Calculated properties

## molybdenum nitride MoN in Pm3̄m, cubic, Bᵢ (q = 0) defect, Mo-rich case, periodic cell with 24 atoms
r2SCAN-L results
remark: doubtful: it includes the strain energy of another functional's geometry
defect formation enthalpy ΔH_f: 0.10 eV

## strontium titanium oxide SrTiO₃ in Imma, orthorhombic, N_O defect (5-fold site), with 16.7% nitrogen
r2SCAN0 results
remark: doubtful: the run may have ended in a false, metastable or unconverged electronic or spin state
theoretical widest band gap in the vicinity of the Fermi level: 0.750 eV
theoretical HOMO-LUMO energy gap ΔE_HL: 0.000 eV
largest single-site spin moment (m_max): 0.800 μB
observed: undoped SrTiO3 (perovskite, Pm-3m): band gap 3.3 eV

## Te₂Se in R3m, rhombohedral, 2D sheet, 4L
r2SCAN+D4 results
cleaving energy: 0.35 J m-2

## WRhNi₆ intermetallic in I4/mmm, tetragonal, (100)-oriented surface, film thickness 5.5 Å
r2SCAN results
density of states N(E) averaged over approximately E_F ± 0.2 eV: 1.196 states/eV per atom
spin polarization near the Fermi level: -39.65 %
largest single-site spin moment (m_max): 0.688 μB

## In2BP3 in I-4m2, (100) surface, 3.7 Å film
r2SCAN results
theoretical smallest valence-to-conduction band gap at the same k-point: 0.745 eV

## Co2FeAl in Fm-3m
PBEsol results
density of states N(E) averaged over approximately E_F ± 0.4 eV: 0.452 states/eV per atom
spin polarization near the Fermi level: -3.92 %
largest single-site spin moment (m_max): 2.737 μB
observed: CoFe0.5Al0.5 (Pm-3m): ordered moment 2.68 μB (film, 10 nm, for Fe, 300 K, XMCD sum rules)

## Cs₄KCuO₂Se in P4/mmm, tetragonal, Cs_K (q = 0) defect, 36-atom simulation cell, with respect to the elemental phases
SOGGA11 results
remark: doubtful: it includes the strain energy of another functional's geometry
defect formation enthalpy ΔH_f: 0.82 eV

## ScF3 in Pm-3m, Br substituting for F, 1 in 24
HSE06 results
theoretical widest band gap in the vicinity of the Fermi level: 5.898 eV
theoretical HOMO-LUMO energy gap ΔE_HL: 5.898 eV

## NbS2 in Cmcm
HSE06+D3(BJ) results
theoretical energy gap: 0.00 eV
observed: NbS2 (2H, P63/mmc): band gap 0 eV (a metal, no gap)

## nickel gallium silicide Ni₅Ga₂Si in I4/mmm, tetragonal, (100)-oriented surface, film thickness 7.3 Å
SevenNet-0 (machine-learned potential) results
specific surface energy: 1.33 J m-2

## iridium nickel silicide IrNiSi in F4̄3m, cubic
rev-vdW-DF2 results
density of states N(E) averaged over approximately E_F ± 0.4 eV: 0.410 states/eV per atom

## Pb₄Cd₂Te₅Se in C2/m, monoclinic
PBEsol results
bulk elastic modulus: 48 GPa